Computed values

We ran PET-OMAD-S (machine-learned potential) on PbZrTe3 [No. 160] (remark: doubtful: it includes the strain energy of another functional's geometry) and found that its E_form is -0.59 eV/atom. We ran SevenNet-l3i5 (machine-learned potential) on Ca2CuFeO4 [No. 123] (+2.4% isotropic strain within the (001) plane) and found that its energy relative to the unstrained structure is 16.35 meV atom⁻¹ and its ⟨σ_∥⟩ (tension positive) is 8.566 GPa. When Li4AsI [I4/mmm] is calculated with PET-OMAD-S (machine-learned potential), the K_0 is 24 GPa. When Sn4Ge2HfSiO16 [No. 69] (+2.4% shear deformation between [001] and [010]) is calculated with LAK, the calculated energy gap is 2.50 eV. We ran DFT (LDA) on AgCuI2 [P3m1] (remark: without LO-TO splitting) and found that its highest phonon wavenumber at q = 0 (without LO–TO splitting) is 162 1/cm. We ran DFT (PBEsol) on Ta2TiC3 [No. 164] (ε_[0001] = +1.5%, uniaxial) and found that its avg. transverse strain ε_T is -0.359 %. We ran rev-vdW-DF2 on CrNbTe4 [P2/m] and found that its net spin moment is 0.39 μB per atom. When NiCu [No. 129] is calculated with DFT (PBE), the average DOS within approximately ±0.2 eV of the Fermi level is 1.056 states/eV per atom, the mean Fermi speed is 2.692 10⁵ m/s, the spin polarization ratio near the Fermi energy is -54.82 % and the maximum local spin moment is 0.388 μB. We ran hybrid DFT (HSE06) on MgSnCSe [No. 160] (uniaxially strained by -2.4% along [11-20], zero transverse strain) and found that its calculated energy gap is 0.18 eV. We ran PBE+D3(BJ) on Mg4SnSiO8 [F-43m] (+1.5% biaxial strain in the (001) plane) (remark: doubtful) and found that its harmonic mean of the directional hole effective masses is 2.979 m₀. When YCl [P-3m1] is calculated with rVV10 (remark: doubtful: the cell is unstable against strain in DFT), the G_H is 8.45 GPa, the E_VRH is 23.19 GPa, the single-crystal elastic constant C11 is 55.60 GPa, the single-crystal elastic constant C12 is 36.55 GPa, the single-crystal elastic constant C13 is 13.50 GPa and the single-crystal elastic constant C33 is 44.19 GPa. We ran DFT (r2SCAN) on hafnium(IV) silicate [No. 113] (5 GPa) and found that its lattice constant a is 4.452 Å, its unit-cell edge length c is 5.935 Å, its ρ is 7.640 g/cm³, its nearest-neighbor distance averaged over all atoms is 1.822 Å, its shortest bond length from O to its first coordination sphere is 1.771 Å and its longest O bond length in the first coordination shell is 2.037 Å. Experiment gives HfSiO4 (zircon type (hafnon), I41/amd) at ambient pressure a density of 6.97 g/cm³ (synthetic). When Co3Al5 [No. 6] is calculated with DFT (r2SCAN), the average DOS within approximately ±0.2 eV of the Fermi level is 0.594 states/eV per atom. We ran PET-OMat-S (machine-learned potential) on titanium(IV) oxide [No. 137] and found that its atomic volume is 10.2 Å³/atom. When TiO2 (P42/mnm) is measured, the volume is 10.40 Å³/atom (diffraction). We ran DFT (LDA) on InGa2AlO6 [Cm] (at 3 GPa) and found that its electron effective mass is 0.23 m₀. When ordered W0.375Mo0.625N [No. 156] (ε_[0001] = +1.6%, uniaxial) is calculated with PET-OMat-S (machine-learned potential), the atomic volume is 10.3 Å³/atom.